1. LuSn₂, slab model of the (001) surface, thickness ~8 Å, Sc replacing the outermost Lu atoms: r²SCAN+SOC density of electronic states g(E) within roughly 0.2 eV on either side of the Fermi level 0.499 states/eV per atom
2. YZn2Al2 in I4/mmm, neutral Ne interstitial, 25-atom cell: vdW-DF3-opt2 density of electronic states g(E) within roughly 0.4 eV on either side of the Fermi level 0.282 states/eV per atom
3. orthorhombic Li₂LaSbO₄ in Imma: mBJ calculated E_gap 1.57 eV
4. trigonal Ti₃Fe₈Al in P3m1, neutral aluminum antisite on the iron site (Al_Fe) (site 2 of 4), vs. pure elements, 36 atoms/cell: hybrid DFT (HSE06) (remark: doubtful: it includes the strain energy of another functional's geometry) formation energy -0.18 eV
5. tetragonal WRu₃ in I4/mmm, (100) surface, 5.7 Å thick film: optB88-vdW calculated E_gap 0.00 eV
6. AgCu5 in Cmmm, (010) surface, 21.9 Å film: DFT (r2SCAN) specific surface energy 1.77 J m-2
7. tetragonal Ti₃IrO in I4/mcm, substitutional antimony impurity at the iridium site (Sb_Ir), on 1 of 8 sublattice sites: r²SCAN+rVV10 density of electronic states g(E) within roughly 0.4 eV on either side of the Fermi level 0.747 states/eV per atom
8. H-phase Ti₂AlN: r²SCAN+SOC density of electronic states g(E) within roughly 0.4 eV on either side of the Fermi level 0.424 states/eV per atom
9. hexagonal HfPtGe in P-62m, (10-10) surface, 11.6 Å thick film: HISS density of electronic states g(E) within roughly 0.2 eV on either side of the Fermi level 0.469 states/eV per atom
10. Sc2Ru3Al in Cmmm, (010) surface, 19.7 Å film: hybrid DFT (HSE06) work function Φ 4.22 eV
11. orthorhombic lithium peroxide in Pnma, (110) surface, 7.9 Å thick film: HSE12s electron affinity 1.42 eV
12. tetragonal LaMnFeSi₂ in I-4m2, (100) surface, 7.9 Å thick film: MGGAC magnetic moment 1.11 μB/atom
13. monoclinic InGaAl₂N₃P in Cm: evGW@r²SCAN calculated E_gap 0.88 eV
14. tetragonal Sc₂TiRh₃ in P4/mmm: r²SCAN-L (remark: doubtful: it includes the strain energy of another functional's geometry) formation energy per atom -0.91 eV atom⁻¹
15. orthorhombic FrNa₂Bi in Pmmn: hybrid DFT (HSE06) (remark: doubtful: the gap is so narrow that the bands may be crossed or inverted) calculated E_gap 0.14 eV
16. orthorhombic Ba₂CuO₃ in Immm, substitutional aluminum impurity at the copper site (Al_Cu), on 1 of 5 sublattice sites: r²SCAN+D4 (remark: doubtful: the average over energy may be far from the value at the Fermi level itself, and can even change the other way) density of electronic states g(E) within roughly 0.4 eV on either side of the Fermi level 0.111 states/eV per atom
17. orthorhombic VSe₅ in Cmcm, ultrathin sheet, 1 monolayer: MACE-MPA-0 (machine-learned potential) (remark: doubtful: it includes the strain energy of another functional's geometry) formation energy per atom -0.32 eV atom⁻¹
18. Pt2Ag5, (100) film, about 9 Å thick ({310} on the underlying cubic axes), with Au for the outermost Ag: DFT (LDA) (remark: doubtful) density of electronic states g(E) within roughly 0.2 eV on either side of the Fermi level 0.339 states/eV per atom
19. cubic ScPtAgIn in F-43m, (110) surface, 11.6 Å thick film: hybrid DFT (HSE06) work function Φ 4.14 eV
20. monoclinic antimony selenide in C2/m: rev-vdW-DF2 V/N 27.1 Å³ per atom; vs expt.: Sb2Se3 (Pnma): volume 27.09 Å³/atom (diffraction)
21. rhombohedral Ta₅Nb₂Ni₆ in R-3m, (10-11) surface, 8.3 Å thick film: HISS work function Φ 4.31 eV
22. hexagonal Ti₅Si₃O in P6₃/mcm, neutral silicon vacancy (V_Si), periodic cell with 36 atoms: DFT-PBEsol density of electronic states g(E) within roughly 0.4 eV on either side of the Fermi level 0.616 states/eV per atom
23. monoclinic Fe₄ZnGa in C2/m, (110) surface, 7.0 Å thick film: hybrid DFT (HSE06) magnetic moment 1.85 μB/atom
24. tetragonal ScPd₅Te in P4/mmm, substitutional bromine impurity at the tellurium site (Br_Te), on 1 of 4 sublattice sites: DFT-PBEsol substitutional energy 1.32 eV
25. trigonal SnSi₄C₃Ge₂ in P3m1, substitutional nitrogen impurity at the carbon site (N_C) (next to 1 Si), on 1 of 9 sublattice sites: DFT (LDA) (remark: doubtful: it includes the strain energy of another functional's geometry) substitutional energy -0.94 eV
26. tetragonal NbVAl₂ in P4/mmm, substitutional chromium impurity at the vanadium site (Cr_V), 25% Cr substitution: DFT (LDA) density of electronic states g(E) within roughly 0.4 eV on either side of the Fermi level 0.727 states/eV per atom, total spin magnetic moment of the cell 0.001 μ_B, largest atomic spin magnetic moment 0.001 μ_B
27. triclinic In₃Ga₄Sb₇ in P1, neutral antimony vacancy (V_Sb) (site 7 of 7), vs. pure elements, 28 atoms/cell: optPBE-vdW (remark: doubtful: it includes the strain energy of another functional's geometry) formation energy 1.67 eV
28. stannite Cu2CdGeSe4 in I-42m: DFT (r2SCAN) calculated E_gap 0.15 eV; vs expt.: band gap 1.29 eV (300 K)
29. tetragonal Ta₂AgPd₃Cu₂ in I4/mmm: DFT-PBEsol formation energy per atom -0.16 eV atom⁻¹
30. tetragonal ordered Mg₀.₂Zn₀.₈Sc in P4/mmm: DFT (r2SCAN) V/N 19.5 Å³ per atom
31. CaSb in R3m, P substituting for Sb (site 2 of 2), 1 in 16: DFT (r2SCAN) unit cell dimension a 4.858 Å, lattice constant c 19.07 Å, average nearest-neighbor distance at the 7-coordinate dopant site 2.999 Å, relative change in mean atomic volume -1.814 %
32. Y6AuSe5 in C2/m, (010) surface, 18.2 Å film: hybrid DFT (HSE06) calculated E_gap 0.00 eV